We ran HSE06 on intermetallic PdRh2Ga3 (space group P4/mmm, No. 123) and found that its density of states within about 0.2 eV of the Fermi level is 0.237 states/eV per atom. When fcc elemental silver (biaxially strained by +3% in the (111) plane) is calculated with optB88-vdW, the volume is 18.4 Å³ per atom. Experimentally, unstrained Ag (Fm-3m) has a volume of 16.87 Å³/atom (diffraction).